First-principles data

formula, symmetry, case, theory, remark, calculated band gap [eV], measured
NiSrC, P4₂/mmc, -, v2-sregTM, -, 0.00, -
LaRbO₂, R3m, at the lattice parameters of CsLaO₂, DSH, -, 5.82, -
Ir₂ZrSc, P4/mmm, -, HISS+SOC, -, 0.00, -
ordered Cd₀.₅Zn₀.₅Te, R3m, "+6.75% shear, axes [11̄00] and [0001]", DD-r2SCANH, -, 1.68, -
ordered K₁.₅Na₀.₅Se, P4̄m2, -, MGGAC, -, 3.00, -
Zn₃Mg₄O₇, I4/mmm, -, SCAN+rVV10, -, 2.45, -
Ga₂InP₂As, I4̄m2, at 1.5 GPa, HSE12, -, 2.00, -
SnAlAgTe₄, I4̄, -, GGA-PBEsol, -, 0.34, -
Cu₄TiMg, Cmmm, at the lattice parameters of MgTiAu₄, rMS-RPBEl, -, 0.00, -
La2Ru2GeSi, P4mm, at 6 GPa, HSE, -, 0.00, -
indium suboxide, P6₃mc, at the lattice parameters of Sc₂O, MS-PBEl, -, 0.00, -
Ga₂CdTi, P4/mmm, -, DFT-LDA, -, 0.00, -
GaAlAs2, Cm, -, r²SCAN, -, 1.38, -
CdN6, C2, "+2.4% uniaxial strain along [100], other dimensions held", DD-r2SCANH, -, 4.87, -
TaLi₇O₆, R3, uniaxial [0001] strain of -2.4%, r2SCAN50+SOC, -, 9.45, -
Sn₂PbBa₃O₉, P3̄m1, -, HSE03, -, 1.23, -
GaRh₂Mn, Fm3̄m, uniaxial [001] strain of +0.75%, HSE, -, 0.00, -
Mg2Zn5Se7, R3m, on the lattice of Mg2Zn5S7, HSE, -, 3.24, -
ordered MoSi₀.₅Ge₀.₅, P2/m, -, HSE, -, 0.00, -
SnZn₂GeN₄, I4̄, -, DFT-LDA, -, 1.26, -
Co₂LaB₂, Fddd, at the lattice parameters of YCo₂B₂, HSE, -, 0.00, "unstrained Co2LaB2 (I4/mmm): band gap = 0 eV (metallic, no gap)"
stannite silver zinc tin sulfide, -, (110) in-plane biaxial strain of -0.5%, RS-DDH, -, 1.43, -
lead hafnate, Ima2, -, optB88-vdW, -, 2.06, "PbHfO3 (perovskite, Pbam): band gap = 3.4 eV (optical measurement)"
PdCs₂H₄, P4₂/mnm, uniaxial [001] strain of +2.4%, optB88-vdW, -, 2.97, -
ordered Sc₀.₅In₀.₅N, P3m1, uniaxial [11̄00] strain of -4.5%, r2SCANh, -, 2.25, -
ZnCd₅MgTe₇, R3m, -, PBEsol+U, -, 0.72, -
Cu₂RhSc, P4/mmm, -, HSE, -, 0.00, -
GeSi₂, I4₁/amd, uniaxial [100] strain of -1%, HSE, -, 1.03, -
GaPdTiLi, F4̄3m, -, PBE0, -, 1.77, -
AlRbC₂O₆, R3̄, at the lattice parameters of KAlC₂O₆, HSE, -, 6.68, -
InSrCsI₆, P312, -, vdW-DF3-opt2, doubtful: it relaxed to a cell whose proportions differ from the given one's by over 8%, 1.59, -
ordered BeSe₀.₄Te₀.₆, I4̄m2, -, HSE, -, 2.64, -